Computed values

Formula, Space group, System, Theory, Remark, Result, experiment
InGaO3, "Cm, monoclinic", "under uniaxial strain of +2% in the [010] direction, other dimensions fixed", GGA-PBE, doubtful, harmonic average of the effective mass of holes over crystal directions 0.731 m₀, -
In5P2As3, "R3m, rhombohedral", -, SevenNet-0 (machine-learned potential), -, bulk modulus B0 47 GPa, -
Ni3Cu3Sn2, "Pm, monoclinic", -1% [100] uniaxial strain, rev-vdW-DF2, -, DOS near EF (about ±0.2 eV) 0.489 states/eV per atom, -
MnCo4Ni3, "P-4m2, tetragonal", -, GGA-PBE, -, net magnetization 1.48 μ_B/atom, -
BaZn2PAs, "P3m1, trigonal", -, GGA-PBEsol, -, cell volume per atom 22.4 Å^3/atom, -
FeZn, Pm-3m, -, optB88-vdW, -, net magnetization 1.01 μ_B/atom, -
Sr2CuO4, I4/mmm, +3% uniaxial strain along [001], LDA, doubtful, DOS near EF (about ±0.2 eV) 0.451 states/eV per atom, -
Li2ZrMoO4, "P-6m2, hexagonal", +3% isotropic strain within the (0001) plane, MACE-MPA-0 (machine-learned potential), -, cell volume per atom 11.3 Å^3/atom, -
TiPtSe2Te2, P-3m1, at 4 GPa, rev-vdW-DF2, -, cell volume per atom 22.4 Å^3/atom, -
Nb2SSeTe2, P3m1, -, PBE+D3(BJ), -, cell volume per atom 22.8 Å^3/atom, -
InBi, P4/nmm, +2.4% uniaxial strain along [001], PET-OMat-S (machine-learned potential), without LO-TO splitting, highest-frequency Γ mode without LO–TO splitting 127 cm-1, -
MgZnGe2O6, "R3, rhombohedral", -1% isotropic strain within the (0001) plane, GGA-PBEsol, -, cell volume per atom 9.7 Å^3/atom, -
HfTi2VO8, "Cmm2, orthorhombic", -, GGA-PBEsol, -, largest local spin magnetic moment μ_spin 0.906 Bohr magnetons, -
GePbCSn, "P3m1, trigonal", +3% isotropic strain within the (0001) plane, GGA-PBEsol, -, cell volume per atom 24.2 Å^3/atom, -
CaSrTi2O6, Pmm2, -1.5% biaxial strain in the (001) plane, r²SCAN, doubtful, harmonic average of the effective mass of holes over crystal directions 1.282 m₀, -
NbWO4, "Cmmm, orthorhombic", -, GGA-PBEsol, -, unit-cell parameter a 6.982 angstrom; length of lattice vector b 7.043 angstrom; c 2.765 angstrom; crystallographic density Dx 8.323 g/cm^3; mean nearest-neighbour distance 1.991 angstrom; minimum distance from Nb to its nearest neighbors 2.026 angstrom, -
sulvanite Cu3NbS4, P-43m, -1% uniaxial strain along [001], GGA-PBEsol, -, cell volume per atom 19.9 Å^3/atom, "unstrained Cu3NbS4 (P-43m): volume 20.80 Å³/atom (294 K, diffraction)"
TaNbCN, "Pmm2, orthorhombic", -, SCAN, -, calculated bandgap energy 0.00 eV, -
PtNi3Ge2Si2, Pm, -, GGA-PBE, doubtful: it includes the strain energy of another functional's geometry, enthalpy of formation -0.40 eV/atom, -
WCrO6, "Amm2, orthorhombic", -, rev-vdW-DF2, -, cell volume per atom 13.6 Å^3/atom, -
Ga5AlN6, R3, -0.8% biaxial strain in the (0001) plane, r²SCAN, -, harmonic average of the effective mass of holes over crystal directions 0.559 m₀; E(ε) − E(0) 2.199 meV atom⁻¹; mean in-plane stress σ∥ (positive = tensile) -3.729 GPa, -
TiMoN2, "P-6m2, hexagonal", -, GGA-PBEsol, -, unit-cell parameter a 2.840 angstrom; c 5.525 angstrom; crystallographic density Dx 7.394 g/cm^3; mean nearest-neighbour distance 2.136 angstrom, -
Ni2MnIn, Fm-3m, -, GGA-PBE, -, wavenumber of the lowest-lying optical phonon at the Brillouin zone centre (negative if imaginary) 146.9 cm-1, -
CsBa2AsCl2, P-6m2, "+2.25% uniaxial strain along [11-20], other dimensions held", GGA-PBE, -, mean nearest-neighbour distance 3.393 angstrom; minimum distance from Cs to its nearest neighbors 3.528 angstrom; d_max from Cs to its first coordination shell 3.529 angstrom, -